Calculated properties

| crystal | symmetry | system | measured | theory | cell volume per atom [Å³/atom] |
|---|---|---|---|---|---|
| 1T-hafnium diselenide | P3̄m1 | -0.8% uniaxial strain along [11-20] | - | r2SCAN+D3(BJ) | 25.0 |
| NaAg₄Cl₅ | I4/mmm | +0.75% uniaxial strain along [001] | - | HISS+SOC | 21.9 |
| BaYPd2P2 | P-3m1 | - | - | DFT-PBEsol | 20.8 |
| FeSb₂ (iron diantimonide) | Pnnm | - | volume = 20.32 Å³/atom (diffraction) | DFT-r2SCAN | 19.8 |
| ZrNi₂Cu | I4̄m2 | - | - | r2SCAN+rVV10 | 13.1 |
| Ca₂MgNSb | P4/mmm | - | - | vdW-DF | 21.8 |
| Na₂TaBiO₆ | R3 | +0.8% biaxial strain in the (0001) plane | - | rev-vdW-DF2 | 12.8 |
| Fe₂CoNiPd₄P₄ | I4̄2m | - | - | DFT-r2SCAN | 12.5 |
| In₄AlSb₅ | R3m | - | - | r2SCANh | 33.7 |
| BeZnTe₂ | I4̄2d | - | - | DFT-r2SCAN | 25.4 |
| CaS₃ (calcium trisulfide) | Aea2 | - | - | DFT-PBEsol | 21.3 |
| ZrNbN₂ | P4/mmm | - | - | rMS-RPBEl | 11.4 |
| Ga5P2AsSb2 | I-4m2 | - | - | r2SCAN+SOC | 24.0 |
| Cd₂Hg₂SSeTe₂ | Cmm2 | - | - | DFT (LDA) | 29.8 |
| CuAu-ordered copper indium sulfide | - | - | CuInS2 (I-42d): volume = 21.22 Å³/atom (diffraction) | BEEF-vdW | 22.3 |
| Cd₂Au₃Si | R3̄m | - | - | DFT (LDA) | 17.6 |
| Hg₂GeO₄ | Fddd | - | volume = 14.35 Å³/atom (diffraction) | DFT-r2SCAN | 14.8 |
| ZrPt₂Zn | Fm3̄m | - | - | rSCAN | 16.6 |
| YSc₃In₂N₆ | P3m1 | +4.5% biaxial strain in the (10-10) plane | - | PET-OMat-S (machine-learned potential) | 13.4 |
| TaNb₃B₃C | Cm | - | - | PET-OMat-S (machine-learned potential) | 11.3 |
| Zn₂SiGeSe₆ | R3 | - | - | DFT (LDA) | 21.1 |
| Zr4CN2 | I4/mmm | - | - | r2SCAN+SOC | 14.2 |
| InGa₂Al₂As₅ | I4̄m2 | - | - | PET-MAD-S 1.6 (machine-learned potential) | 23.9 |
| TiNb₂Ru₃ | P4/mmm | - | - | DFT-HSE06 | 15.1 |
| Sc₃GaSi₂ | Immm | - | - | DFT-HSE06 | 18.6 |
| V₄SiSe₈ | F4̄3m | - | - | PET-OMat-S (machine-learned potential) | 20.1 |
| BaZnO₂ (barium zincate) | Cmcm | at 10 GPa | BaZnO2 (P3121) at ambient pressure: volume = 16.84 Å³/atom (diffraction) | DFT-r2SCAN | 14.3 |
| KAsF₄ | C2 | +1.5% biaxial strain in the (001) plane | - | PET-MAD-S 1.6 (machine-learned potential) | 17.2 |
| W₅NbRh₂ | P4̄m2 | - | - | r2SCAN+SOC | 15.7 |
| ScInAl₂N₄ | P4̄m2 | +2.4% biaxial strain in the (100) plane | - | DFT-r2SCAN | 13.0 |
| CsK₃Ag₂Sb₂ | Pm | - | - | DFT-PBEsol | 35.0 |
| TiTa3 | P4/mmm | - | - | vdW-DF3-opt1 | 17.3 |